Relaxed structures from a DFT study of Co on Ge's site in GeSe2 (I-42d)

They can include metastable forms and reference structures, such as a clean host or a free molecule. Learned potentials proposed many of the starting structures, and made any amorphous part.

A periodic cell (CoGe31Se64, charge +2, net moment 1 μB), relaxed in r2SCAN+rVV10:
96
Lattice="0 -11.5864 -9.6418 -11.5864 0 -9.6418 11.5864 0 -9.6418" pbc="T T T"
Ge -0.031 -8.719 -26.502
Se -1.438 -10.153 -25.251
Ge -2.909 -8.68 -24.078
Ge 2.888 -8.705 -24.1
Se -4.347 -10.156 -22.906
Se 1.45 -10.127 -22.872
Se -1.455 -7.232 -22.892
Se -1.455 -10.151 -20.483
Se 4.38 -10.157 -20.508
Se -4.337 -7.22 -20.489
Se 1.458 -7.222 -20.478
Se -1.431 -4.342 -20.505
Se -7.345 -10.134 -20.418
Ge -5.814 -11.581 -19.289
Ge 0.011 -5.775 -19.29
Ge 5.794 -5.789 -19.278
Se 1.46 -4.243 -18.159
Se -10.246 -10.279 -18.143
Se 7.25 -10.153 -18.068
Se -4.366 -10.135 -18.102
Se 1.439 -10.132 -18.085
Se -7.235 -7.236 -18.077
Se -1.425 -7.198 -18.063
Se 4.363 -7.249 -18.081
Se -4.351 -4.346 -18.082
Se -1.342 -1.315 -18.141
Ge -5.804 -8.702 -16.885
Ge -0.002 -8.689 -16.884
Ge 5.807 -8.681 -16.871
Ge 0.032 -2.873 -16.863
Ge 5.775 -2.904 -16.871
Se -7.287 -10.152 -15.707
Se -1.467 -10.132 -15.699
Se 4.346 -10.127 -15.685
Se -10.129 -7.282 -15.72
Se 1.419 -7.239 -15.655
Se 7.254 -7.246 -15.664
Se -1.46 -4.313 -15.727
Se 4.328 -4.343 -15.667
Se -4.299 -1.44 -15.703
Se -4.378 -7.268 -15.643
Se -7.214 -4.318 -15.643
Se 1.434 -1.437 -15.609
Ge -2.89 -8.696 -14.472
Ge 2.907 -8.674 -14.491
Ge -2.884 -2.887 -14.461
Ge 2.91 -2.907 -14.436
Se 1.442 -10.138 -13.307
Se 4.345 -7.252 -13.262
Se -7.262 -7.215 -13.301
Se -4.319 -4.371 -13.297
Se 7.234 -4.324 -13.252
Se 4.347 -1.429 -13.263
Se -4.325 -10.11 -13.206
Se -1.437 -7.281 -13.228
Se -10.148 -4.299 -13.223
Se 1.457 -4.35 -13.245
Se -7.269 -1.467 -13.21
Se -1.449 -1.461 -13.233
Ge 2.876 -11.56 -12.076
Ge -8.694 -5.787 -12.054
Ge 2.905 -5.809 -12.055
Ge 8.679 -5.777 -12.061
Ge -2.891 -5.802 -12.049
Ge -2.898 -0.001 -12.045
Ge 2.897 -0.002 -12.041
Se -4.353 -7.227 -10.852
Se 1.427 -7.245 -10.858
Se -7.236 -4.358 -10.856
Se -4.388 -1.429 -10.873
Se -1.333 -10.241 -10.778
Se -1.459 -4.368 -10.826
Se 4.328 -4.362 -10.839
Se 1.451 -1.44 -10.841
Se 7.336 -1.447 -10.778
Se -10.267 -1.343 -10.786
Ge -0.01 -5.812 -9.636
Ge 5.792 -5.791 -9.646
Ge 0 -0.001 -9.64
Ge 5.809 -0.003 -9.641
Se -1.46 -7.345 -8.51
Se 1.427 -4.385 -8.415
Se -4.36 -4.33 -8.439
Se -7.251 -1.432 -8.427
Se -1.441 -1.45 -8.438
Se 4.366 -1.448 -8.449
Ge -0.003 -2.898 -7.24
Ge 5.805 -2.888 -7.24
Se 1.46 -1.452 -6.055
Se -1.432 -4.339 -6.013
Se -4.355 -1.457 -6.038
Ge -2.912 -2.906 -4.842
Ge 2.887 -2.887 -4.83
Se -1.446 -1.434 -3.668
Ge -2.884 -0.02 -2.433
Co -0.006 -0.001 -0.012

A periodic cell (CoGe15Se32, charge +2, net moment 1 μB), relaxed in HSE06 with forces of up to 0.10 eV/Å left:
48
Lattice="-11.5864 0 0 0 -11.5864 0 -5.7932 -5.7932 9.6418" pbc="T T T"
Ge -11.589 -5.811 0.129
Ge -5.792 -5.814 0.072
Se -10.142 -9.922 1.008
Se -1.417 -1.488 0.985
Se -7.248 -1.336 1.143
Se -4.35 -10.18 1.204
Se -4.38 -4.299 1.208
Se -7.2 -7.274 1.282
Se -1.439 -7.258 1.318
Se -10.16 -4.315 1.259
Ge -5.775 -8.745 2.447
Ge -11.64 -2.858 2.39
Ge -5.827 -2.827 2.354
Ge -11.563 -8.696 2.489
Se -10.216 -12.951 3.559
Se -4.34 -12.992 3.555
Se -12.955 -10.227 3.643
Se -7.242 -10.167 3.649
Se -4.295 -7.342 3.64
Se -13.073 -4.285 3.605
Se -7.276 -4.228 3.568
Se -10.114 -7.283 3.694
Ge -2.967 -14.467 4.798
Ge -8.768 -14.417 4.757
Ge -14.421 -8.768 4.829
Ge -8.639 -8.708 4.877
Se -10.215 -4.351 5.839
Se -12.959 -7.273 5.938
Se -7.234 -7.182 6.03
Se -4.345 -4.41 5.983
Se -13.12 -13.06 6.055
Se -10.06 -10.176 6.077
Se -7.293 -13.198 6.167
Se -4.299 -10.089 6.159
Ge -14.393 -5.807 7.114
Ge -8.74 -5.697 7.099
Ge -14.499 -11.632 7.328
Ge -8.673 -11.613 7.323
Se -13.024 -15.904 8.331
Se -10.098 -7.158 8.375
Se -7.383 -15.886 8.467
Se -16.007 -13.069 8.509
Se -10.107 -13.028 8.541
Se -13.052 -10.204 8.514
Se -7.16 -10.175 8.464
Se -15.666 -7.21 8.581
Co -5.758 -5.762 9.482
Ge -11.576 -5.736 9.546

A periodic cell (CoGe15Se32, charge +2, net moment 1 μB), relaxed in HSE06:
48
Lattice="-11.5864 0 0 0 -11.5864 0 -5.7932 -5.7932 9.6418" pbc="T T T"
Ge -11.597 -5.798 0.115
Ge -5.798 -5.814 0.055
Se -10.145 -9.928 0.999
Se -1.409 -1.492 0.987
Se -4.349 -10.186 1.202
Se -4.387 -4.309 1.203
Se -7.246 -1.338 1.157
Se -7.21 -7.278 1.256
Se -1.45 -7.255 1.292
Se -10.163 -4.33 1.271
Ge -5.775 -8.735 2.426
Ge -11.632 -2.859 2.395
Ge -5.821 -2.835 2.359
Ge -11.569 -8.681 2.468
Se -10.198 -12.965 3.567
Se -4.327 -13.003 3.556
Se -12.95 -10.219 3.619
Se -7.247 -10.16 3.625
Se -4.295 -7.346 3.633
Se -13.064 -4.291 3.611
Se -7.268 -4.238 3.574
Se -10.12 -7.278 3.687
Ge -8.756 -14.423 4.764
Ge -14.423 -8.776 4.821
Ge -2.962 -2.892 4.807
Ge -8.635 -8.702 4.865
Se -10.182 -4.357 5.878
Se -12.982 -7.281 5.957
Se -7.227 -7.177 6.019
Se -4.355 -4.418 5.989
Se -13.123 -13.064 6.059
Se -10.057 -10.166 6.069
Se -4.306 -10.103 6.129
Se -7.291 -13.176 6.161
Ge -14.403 -5.806 7.136
Ge -8.722 -5.718 7.13
Ge -14.509 -11.628 7.317
Ge -8.671 -11.6 7.321
Se -13.018 -15.906 8.34
Se -10.095 -7.178 8.388
Se -7.371 -15.883 8.498
Se -16.034 -13.064 8.482
Se -10.11 -13.026 8.518
Se -13.058 -10.202 8.502
Se -7.162 -10.154 8.46
Se -15.686 -7.173 8.614
Co -5.759 -17.31 9.554
Ge -11.575 -5.748 9.55

A periodic cell (CoGe15Se32, charge +1), relaxed in HSE06:
48
Lattice="-11.5864 0 0 0 -11.5864 0 -5.7932 -5.7932 9.6418" pbc="T T T"
Ge -11.59 -5.788 0.011
Ge -5.798 -5.793 0.007
Se -10.28 -10.263 1.117
Se -1.326 -1.334 1.125
Se -4.361 -10.156 1.198
Se -7.222 -7.252 1.205
Se -1.442 -7.288 1.162
Se -10.149 -4.306 1.17
Se -4.37 -4.345 1.208
Se -7.227 -1.437 1.185
Ge -11.633 -8.723 2.407
Ge -5.788 -8.694 2.4
Ge -11.549 -2.864 2.403
Ge -5.798 -2.884 2.393
Se -4.301 -13.027 3.539
Se -10.112 -13.033 3.63
Se -7.246 -10.126 3.593
Se -10.155 -7.302 3.566
Se -4.337 -7.272 3.608
Se -13.03 -4.287 3.567
Se -7.229 -4.3 3.627
Se -13.043 -10.141 3.652
Ge -8.675 -14.47 4.842
Ge -2.904 -14.462 4.79
Ge -8.69 -8.701 4.802
Ge -2.91 -8.693 4.84
Se -13.065 -13.044 6.028
Se -10.107 -10.144 6.019
Se -7.251 -7.245 5.99
Se -4.344 -4.326 5.984
Se -7.242 -13.069 6.091
Se -4.338 -10.115 6.07
Se -13.081 -7.243 6.068
Se -10.088 -4.344 6.067
Ge -14.489 -11.596 7.239
Ge -8.684 -11.579 7.242
Ge -14.511 -5.754 7.216
Ge -8.665 -5.82 7.23
Se -10.13 -13 8.447
Se -13.035 -10.172 8.431
Se -7.229 -10.15 8.445
Se -7.126 -16.058 8.53
Se -13.073 -15.943 8.457
Se -15.944 -13.014 8.454
Se -10.092 -7.219 8.478
Se -16.045 -7.116 8.485
Ge -11.591 -5.788 9.63
Co -5.791 -5.811 9.628

A periodic cell (CoGe15Se32, charge +1), relaxed in HSE06 with forces of up to 0.11 eV/Å left:
48
Lattice="-11.5864 0 0 0 -11.5864 0 -5.7932 -5.7932 9.6418" pbc="T T T"
Ge -11.583 -5.794 0.043
Ge -5.817 -5.793 0.001
Se -10.154 -10.132 1.105
Se -1.454 -1.57 1.055
Se -4.341 -10.177 1.204
Se -7.222 -7.282 1.178
Se -1.417 -7.229 1.248
Se -10.173 -4.317 1.233
Se -4.399 -4.33 1.197
Se -7.245 -1.371 1.207
Ge -11.541 -8.737 2.356
Ge -5.768 -8.685 2.391
Ge -11.634 -2.914 2.443
Ge -5.826 -2.876 2.386
Se -4.325 -13.054 3.578
Se -10.176 -13.018 3.579
Se -12.99 -10.153 3.601
Se -10.142 -7.289 3.61
Se -4.299 -7.274 3.572
Se -7.256 -4.278 3.621
Se -7.185 -10.098 3.65
Se -13.062 -4.342 3.666
Ge -8.748 -14.455 4.805
Ge -14.449 -8.71 4.779
Ge -8.657 -8.665 4.816
Ge -2.949 -2.919 4.844
Se -13.113 -13.05 6.046
Se -10.074 -10.143 6.007
Se -4.323 -10.077 6.044
Se -13.017 -7.248 5.974
Se -7.252 -7.184 6.034
Se -10.177 -4.353 5.957
Se -7.286 -13.111 6.095
Se -4.368 -4.399 6.05
Ge -14.512 -11.564 7.243
Ge -14.448 -5.822 7.195
Ge -8.727 -5.742 7.185
Ge -8.678 -11.565 7.26
Se -13.031 -15.946 8.392
Se -13.044 -10.156 8.439
Se -7.189 -10.135 8.439
Se -10.104 -7.199 8.436
Se -7.329 -15.944 8.531
Se -15.941 -12.996 8.455
Se -10.12 -12.988 8.463
Se -15.742 -7.217 8.648
Ge -11.582 -5.775 9.604
Co -5.803 -5.822 9.609

A periodic cell (CoGe15Se32, charge -1, net moment 4 μB), relaxed in HSE06:
48
Lattice="-11.5864 0 0 0 -11.5864 0 -5.7932 -5.7932 9.6418" pbc="T T T"
Ge -5.793 -11.582 0
Ge -5.795 -5.793 0.007
Ge -0.004 -5.794 0.003
Se -10.179 -10.173 1.212
Se -4.359 -10.15 1.222
Se -7.219 -7.257 1.199
Se -1.418 -7.244 1.21
Se -10.177 -4.349 1.209
Se -4.37 -4.34 1.206
Se -7.228 -1.444 1.202
Se -1.42 -1.426 1.19
Ge -11.544 -8.706 2.38
Ge -5.785 -8.692 2.416
Ge -11.637 -2.878 2.371
Ge -5.8 -2.888 2.41
Se -10.128 -13.071 3.564
Se -4.34 -13.069 3.62
Se -13.035 -10.095 3.595
Se -7.234 -10.095 3.639
Se -4.335 -7.269 3.618
Se -10.162 -7.249 3.638
Se -13.005 -4.33 3.647
Se -7.24 -4.308 3.625
Ge -14.457 -8.683 4.828
Ge -8.698 -8.661 4.825
Ge -14.48 -2.919 4.822
Ge -8.724 -2.897 4.816
Se -13.055 -13.042 6.023
Se -7.281 -13.039 6.012
Se -10.123 -10.137 6.013
Se -4.314 -10.143 6.011
Se -13.033 -7.216 5.995
Se -10.139 -4.373 5.986
Se -4.312 -4.341 6.049
Se -7.275 -7.251 6.058
Ge -14.486 -11.594 7.22
Ge -8.691 -11.578 7.217
Ge -14.494 -5.833 7.249
Ge -8.67 -5.74 7.248
Se -13.026 -15.967 8.422
Se -7.208 -15.966 8.428
Se -15.937 -13.012 8.43
Se -10.126 -12.999 8.447
Se -13.041 -10.172 8.439
Se -7.232 -10.162 8.418
Se -15.944 -7.195 8.432
Se -10.132 -7.19 8.429
Co -5.796 -5.795 9.636

A periodic cell (CoGe15Se32, charge -2, net moment 3 μB), relaxed in HSE06:
48
Lattice="-11.5864 0 0 0 -11.5864 0 -5.7932 -5.7932 9.6418" pbc="T T T"
Ge -11.59 -5.795 0.022
Ge -5.793 -5.793 0
Se -4.371 -10.151 1.217
Se -10.122 -10.072 1.168
Se -7.214 -7.261 1.187
Se -1.402 -7.235 1.241
Se -10.201 -4.351 1.244
Se -4.373 -4.337 1.199
Se -1.482 -1.511 1.153
Se -7.216 -1.447 1.197
Ge -11.486 -8.706 2.371
Ge -5.796 -8.704 2.417
Ge -11.7 -2.866 2.364
Ge -5.793 -2.882 2.413
Se -10.142 -13.066 3.528
Se -13.02 -10.1 3.552
Se -4.341 -7.279 3.605
Se -7.237 -4.305 3.614
Se -4.351 -13.087 3.661
Se -7.235 -10.089 3.665
Se -10.17 -7.233 3.698
Se -12.995 -4.341 3.705
Ge -14.433 -8.692 4.79
Ge -8.689 -8.641 4.849
Ge -8.744 -2.89 4.785
Ge -14.489 -2.945 4.856
Se -13.026 -7.206 5.934
Se -10.147 -4.38 5.936
Se -13.072 -13.034 6.034
Se -7.298 -13.031 5.979
Se -10.112 -10.139 6.02
Se -4.299 -10.143 5.975
Se -7.272 -7.239 6.092
Se -4.311 -4.356 6.1
Ge -14.498 -11.581 7.222
Ge -8.684 -11.585 7.217
Ge -14.497 -5.894 7.268
Ge -8.659 -5.682 7.259
Se -13.014 -15.984 8.388
Se -15.934 -13.004 8.435
Se -13.048 -10.167 8.448
Se -7.235 -10.173 8.427
Se -10.136 -7.175 8.393
Se -7.293 -15.904 8.461
Se -10.117 -13.005 8.455
Se -15.847 -7.264 8.481
Ge -11.583 -5.792 9.62
Co -5.791 -5.795 9.636

A periodic cell (CoGe15Se32, charge -3, net moment 4 μB), relaxed in HSE06 with forces of up to 0.11 eV/Å left:
48
Lattice="-11.5864 0 0 0 -11.5864 0 -5.7932 -5.7932 9.6418" pbc="T T T"
Co -11.588 -11.564 0.026
Ge -5.809 -5.84 0.03
Se -1.496 -1.511 1.146
Se -7.159 -1.429 1.135
Se -10.125 -10.061 1.203
Se -4.346 -10.15 1.169
Se -1.389 -7.242 1.237
Se -10.235 -4.345 1.153
Se -4.388 -4.336 1.184
Se -7.22 -7.266 1.262
Ge -11.711 -2.888 2.33
Ge -5.819 -8.775 2.443
Ge -11.438 -8.651 2.422
Ge -5.78 -2.863 2.398
Se -10.138 -13.087 3.456
Se -13.002 -10.092 3.537
Se -4.332 -7.309 3.569
Se -7.235 -4.294 3.565
Se -4.353 -13.086 3.684
Se -7.226 -10.084 3.737
Se -10.133 -7.216 3.739
Se -12.993 -4.336 3.713
Ge -14.427 -8.697 4.775
Ge -8.744 -2.888 4.751
Ge -14.484 -2.942 4.883
Ge -8.695 -8.644 5.08
Se -13.042 -7.212 5.948
Se -13.045 -12.995 6.007
Se -7.338 -13.039 5.98
Se -10.342 -10.416 5.989
Se -4.284 -10.137 5.986
Se -7.111 -6.948 5.977
Se -10.123 -4.339 5.956
Se -4.329 -4.385 6.082
Ge -8.824 -11.658 7.205
Ge -14.484 -11.58 7.23
Ge -8.553 -5.613 7.236
Ge -14.5 -5.888 7.282
Se -12.975 -15.977 8.346
Se -7.309 -10.21 8.339
Se -10.07 -7.158 8.291
Se -15.962 -13.006 8.387
Se -13.089 -10.186 8.532
Se -15.823 -7.242 8.543
Se -7.324 -15.84 8.591
Se -10.102 -13.093 8.595
Ge -11.516 -5.795 9.549
Ge -5.849 -11.59 9.601

A periodic cell (CoGe15Se32, charge +3), relaxed in HSE06:
48
Lattice="-11.5864 0 0 0 -11.5864 0 -5.7932 -5.7932 9.6418" pbc="T T T"
Ge -5.774 -5.794 0.041
Co -11.562 -0.035 0.002
Ge -11.614 -5.818 0.059
Se -7.234 -1.48 1.122
Se -1.33 -1.353 1.091
Se -10.239 -10.348 1.176
Se -4.366 -10.127 1.182
Se -1.442 -7.417 1.157
Se -7.23 -7.227 1.235
Se -10.16 -4.345 1.238
Se -4.332 -4.341 1.212
Ge -5.783 -8.662 2.415
Ge -11.569 -2.86 2.446
Ge -5.784 -2.889 2.373
Ge -11.597 -8.791 2.474
Se -4.332 -13 3.534
Se -10.106 -13.003 3.641
Se -7.198 -10.124 3.629
Se -10.156 -7.318 3.602
Se -4.227 -7.271 3.561
Se -13.06 -4.276 3.598
Se -7.235 -4.301 3.601
Se -12.999 -10.206 3.744
Ge -8.65 -14.459 4.847
Ge -2.961 -14.44 4.808
Ge -8.671 -8.708 4.83
Ge -14.473 -8.729 4.885
Se -4.393 -4.427 5.906
Se -10.101 -10.157 6.045
Se -7.21 -7.236 6.001
Se -10.088 -4.33 6.049
Se -13.1 -13.075 6.076
Se -7.211 -13.096 6.136
Se -4.363 -10.104 6.104
Se -13.051 -7.257 6.086
Ge -14.512 -5.781 7.192
Ge -8.647 -5.781 7.215
Ge -14.501 -11.57 7.277
Ge -8.671 -11.604 7.277
Se -13.114 -15.932 8.442
Se -12.977 -10.158 8.415
Se -7.035 -16.034 8.509
Se -15.922 -13.015 8.5
Se -10.126 -13.028 8.472
Se -7.225 -10.164 8.488
Se -10.06 -7.185 8.481
Se -16.06 -7.142 8.484
Ge -11.605 -17.344 9.624

A periodic cell (CoGe15Se32, charge +3), relaxed in HSE06:
48
Lattice="-11.5864 0 0 0 -11.5864 0 -5.7932 -5.7932 9.6418" pbc="T T T"
Ge -11.578 -5.784 0.091
Ge -5.748 -5.832 0.071
Se -7.252 -1.5 1.115
Se -1.456 -1.543 1.063
Se -10.122 -10.172 1.181
Se -4.395 -10.219 1.217
Se -7.23 -7.257 1.227
Se -1.409 -7.33 1.203
Se -4.343 -4.346 1.241
Se -10.152 -4.32 1.272
Ge -5.804 -8.712 2.422
Ge -5.799 -2.892 2.399
Ge -11.542 -8.709 2.465
Ge -11.619 -2.872 2.453
Se -10.162 -12.958 3.589
Se -4.307 -13.038 3.563
Se -12.958 -10.206 3.634
Se -4.273 -7.318 3.563
Se -7.259 -4.267 3.637
Se -7.235 -10.135 3.672
Se -10.131 -7.256 3.671
Se -13.009 -4.327 3.682
Ge -8.708 -14.405 4.819
Ge -14.432 -8.745 4.8
Ge -2.95 -2.917 4.836
Ge -8.671 -8.671 4.875
Se -12.996 -7.272 5.968
Se -4.38 -4.44 5.977
Se -10.163 -4.31 5.951
Se -13.095 -13.077 6.063
Se -7.246 -13.044 6.092
Se -10.105 -10.19 6.053
Se -4.313 -10.081 6.102
Se -7.246 -7.202 6.065
Ge -14.462 -5.845 7.146
Ge -8.72 -5.711 7.18
Ge -14.483 -11.585 7.269
Ge -8.667 -11.593 7.332
Se -13.116 -15.964 8.421
Se -12.9 -10.177 8.381
Se -10.089 -7.191 8.415
Se -7.298 -15.905 8.514
Se -15.929 -12.998 8.504
Se -10.104 -13.05 8.497
Se -7.195 -10.129 8.499
Se -15.806 -7.255 8.544
Ge -11.623 -5.8 9.585
Co -5.786 -5.81 9.607

A periodic cell (CoGe15Se32, charge -5, net moment 2 μB), relaxed in HSE06:
48
Lattice="-11.5864 0 0 0 -11.5864 0 -5.7932 -5.7932 9.6418" pbc="T T T"
Ge -11.55 -5.794 0.18
Co -11.621 -11.787 0.553
Se -1.754 -1.801 0.772
Se -10.241 -9.814 0.98
Se -7.118 -7.198 0.969
Se -4.298 -4.42 0.976
Se -4.393 -10.197 1.215
Se -7.121 -1.516 1.306
Se -1.4 -7.092 1.534
Se -10.291 -4.292 1.478
Ge -5.879 -8.646 2.256
Ge -5.616 -3.087 2.33
Ge -11.96 -2.806 2.323
Ge -11.505 -8.657 2.504
Se -10.707 -12.471 2.686
Se -4.373 -7.276 3.484
Se -4.244 -13.131 3.581
Se -7.236 -10.106 3.567
Se -7.036 -4.383 3.629
Se -12.999 -10.099 3.683
Se -10.153 -7.331 3.927
Se -12.927 -4.194 3.998
Ge -8.675 -2.74 4.505
Ge -2.97 -8.674 4.77
Ge -14.497 -14.389 5.046
Ge -8.644 -8.815 4.969
Se -6.98 -13.097 5.819
Se -4.431 -10.184 5.829
Se -13.193 -7.143 5.928
Se -9.83 -4.455 5.911
Se -9.939 -10.437 6.129
Se -7.211 -7.445 6.243
Se -13.121 -12.871 6.276
Se -4.362 -4.227 6.255
Ge -8.371 -11.931 7.257
Ge -8.575 -5.782 7.334
Ge -14.607 -11.315 7.381
Ge -14.591 -5.841 7.359
Se -10.226 -7.249 8.315
Se -7.109 -10.284 8.429
Se -13.033 -16.003 8.462
Se -15.907 -12.942 8.539
Se -9.497 -13.371 8.616
Se -15.954 -7.162 8.594
Se -7.133 -16.175 8.69
Se -13.512 -9.833 8.695
Ge -11.47 -11.619 9.013
Ge -11.588 -5.866 9.63

A periodic cell (CoGe15Se32, charge -4, net moment 1 μB), relaxed in HSE06:
48
Lattice="-11.5864 0 0 0 -11.5864 0 -5.7932 -5.7932 9.6418" pbc="T T T"
Ge -11.562 -5.784 0.114
Co -11.652 -11.701 0.578
Se -1.75 -1.758 0.734
Se -10.225 -9.808 0.895
Se -4.333 -10.217 1.187
Se -7.154 -7.27 1.154
Se -4.298 -4.347 1.176
Se -7.179 -1.5 1.292
Se -1.44 -7.143 1.359
Se -10.279 -4.292 1.367
Ge -11.915 -2.718 2.237
Ge -5.77 -8.761 2.365
Ge -11.496 -8.654 2.393
Ge -5.735 -2.968 2.477
Se -10.662 -12.417 2.642
Se -12.937 -10.129 3.624
Se -7.268 -10.14 3.555
Se -4.358 -7.313 3.578
Se -4.272 -13.108 3.655
Se -7.079 -4.354 3.735
Se -10.157 -7.261 3.789
Se -12.891 -4.226 3.847
Ge -8.797 -14.329 4.606
Ge -14.416 -8.686 4.771
Ge -8.646 -8.708 4.864
Ge -14.491 -14.524 4.956
Se -13.09 -7.15 5.934
Se -9.982 -10.331 5.972
Se -4.284 -10.102 5.996
Se -9.943 -4.459 5.99
Se -13.084 -12.997 6.127
Se -7.151 -13.253 6.151
Se -7.225 -7.396 6.176
Se -4.33 -4.318 6.213
Ge -8.498 -11.726 7.205
Ge -14.485 -11.5 7.293
Ge -8.589 -5.768 7.34
Ge -14.569 -5.924 7.374
Se -10.229 -7.272 8.321
Se -10.089 -13.031 8.42
Se -13.016 -16.034 8.451
Se -7.2 -10.219 8.46
Se -12.982 -10.111 8.489
Se -7.108 -16.182 8.63
Se -15.816 -12.961 8.57
Se -15.918 -7.215 8.614
Ge -11.51 -11.587 9.622
Ge -11.579 -5.884 9.627

A periodic cell (CoGe15Se32, charge +3, net moment 2 μB), relaxed in HSE06:
48
Lattice="-11.5864 0 0 0 -11.5864 0 -5.7932 -5.7932 9.6418" pbc="T T T"
Ge -11.589 -5.774 0.118
Ge -5.765 -5.828 0.135
Se -10.141 -9.862 0.931
Se -1.384 -1.399 1.016
Se -7.25 -1.539 1.079
Se -4.423 -10.222 1.215
Se -10.147 -4.292 1.25
Se -7.252 -7.257 1.281
Se -1.438 -7.256 1.274
Se -4.34 -4.34 1.28
Ge -5.836 -8.758 2.439
Ge -5.799 -2.88 2.429
Ge -11.592 -2.783 2.388
Ge -11.573 -8.708 2.458
Se -10.081 -12.928 3.536
Se -4.365 -12.97 3.583
Se -12.97 -10.239 3.603
Se -7.307 -10.192 3.627
Se -4.31 -7.349 3.579
Se -7.252 -4.298 3.625
Se -13.015 -4.215 3.61
Se -10.155 -7.304 3.71
Ge -2.944 -14.417 4.803
Ge -14.416 -8.749 4.784
Ge -8.753 -2.886 4.786
Ge -8.698 -8.742 4.89
Se -10.246 -4.376 5.833
Se -12.956 -7.252 5.885
Se -4.332 -4.394 5.928
Se -13.102 -13.008 6.066
Se -10.098 -10.296 6.058
Se -7.283 -7.24 6.054
Se -4.297 -10.004 6.178
Se -7.299 -13.287 6.262
Ge -14.413 -5.816 7.067
Ge -8.775 -5.714 7.112
Ge -14.487 -11.552 7.322
Ge -8.678 -11.663 7.383
Se -13.065 -15.964 8.363
Se -7.437 -15.85 8.44
Se -12.904 -10.156 8.447
Se -10.092 -7.201 8.396
Se -15.955 -13.007 8.51
Se -7.193 -10.16 8.469
Se -15.746 -7.196 8.499
Se -10.137 -13.075 8.576
Co -5.765 -5.696 9.437
Ge -11.62 -5.812 9.563

A periodic cell (CoGe15Se32, charge +3), relaxed in HSE06:
48
Lattice="-11.5864 0 0 0 -11.5864 0 -5.7932 -5.7932 9.6418" pbc="T T T"
Ge -11.603 -5.765 0.128
Ge -5.765 -5.83 0.132
Se -10.133 -9.881 0.938
Se -1.395 -1.394 1.021
Se -7.252 -1.53 1.085
Se -4.422 -10.227 1.209
Se -7.255 -7.261 1.272
Se -1.458 -7.24 1.275
Se -10.145 -4.295 1.254
Se -4.34 -4.343 1.275
Ge -5.84 -8.761 2.43
Ge -11.582 -8.685 2.435
Ge -5.793 -2.879 2.422
Ge -11.589 -2.778 2.386
Se -10.08 -12.931 3.547
Se -4.347 -12.979 3.577
Se -12.962 -10.236 3.577
Se -7.316 -10.192 3.62
Se -4.314 -7.363 3.58
Se -7.253 -4.286 3.621
Se -13 -4.22 3.608
Se -10.157 -7.291 3.696
Ge -2.94 -14.433 4.804
Ge -14.417 -8.767 4.775
Ge -8.747 -2.88 4.791
Ge -8.698 -8.729 4.877
Se -12.969 -7.268 5.898
Se -10.22 -4.378 5.867
Se -4.335 -4.402 5.931
Se -7.269 -7.239 6.041
Se -13.097 -13.031 6.073
Se -10.1 -10.28 6.058
Se -4.295 -10.043 6.149
Se -7.29 -13.261 6.247
Ge -14.419 -5.823 7.074
Ge -8.75 -5.726 7.125
Ge -14.489 -11.575 7.314
Ge -8.678 -11.653 7.377
Se -13.062 -15.964 8.355
Se -12.917 -10.168 8.447
Se -10.08 -7.201 8.407
Se -7.428 -15.842 8.472
Se -15.991 -13.002 8.501
Se -7.191 -10.154 8.459
Se -15.757 -7.165 8.532
Se -10.139 -13.068 8.56
Co -5.771 -17.253 9.496
Ge -11.623 -5.814 9.562

A periodic cell (CoGe15Se32, charge +1), relaxed in HSE06 with forces of up to 0.11 eV/Å left:
48
Lattice="-11.5864 0 0 0 -11.5864 0 -5.7932 -5.7932 9.6418" pbc="T T T"
Ge -5.791 -11.575 0.013
Ge -11.581 -5.799 0.019
Ge -5.796 -5.797 0.03
Se -1.388 -1.33 1.105
Se -10.219 -10.301 1.159
Se -4.346 -10.161 1.23
Se -7.205 -7.269 1.229
Se -1.424 -7.292 1.176
Se -10.166 -4.312 1.191
Se -4.385 -4.34 1.237
Se -7.235 -1.429 1.197
Ge -11.603 -8.762 2.372
Ge -5.767 -8.699 2.438
Ge -5.803 -2.863 2.415
Ge -11.595 -2.836 2.355
Se -10.129 -7.332 3.541
Se -10.132 -13.04 3.6
Se -4.331 -13.012 3.595
Se -13.036 -10.142 3.642
Se -7.199 -10.148 3.641
Se -4.319 -7.261 3.63
Se -13.045 -4.272 3.551
Se -7.229 -4.302 3.628
Ge -2.895 -14.449 4.798
Ge -14.455 -8.673 4.844
Ge -8.684 -8.727 4.8
Ge -8.73 -2.916 4.812
Se -10.203 -4.389 5.929
Se -13.064 -13.024 6.035
Se -10.108 -10.167 6.017
Se -13.009 -7.203 6.009
Se -7.31 -7.226 6
Se -4.294 -4.342 6.001
Se -7.294 -13.151 6.13
Se -4.312 -10.071 6.101
Ge -14.443 -5.76 7.224
Ge -8.754 -5.772 7.173
Ge -14.482 -11.585 7.26
Ge -8.696 -11.593 7.264
Se -15.941 -13.017 8.445
Se -7.207 -10.165 8.427
Se -7.302 -15.976 8.457
Se -13.018 -15.925 8.455
Se -10.128 -13.013 8.478
Se -13.031 -10.17 8.463
Se -10.082 -7.208 8.495
Se -15.894 -7.135 8.502
Co -5.819 -5.761 9.52
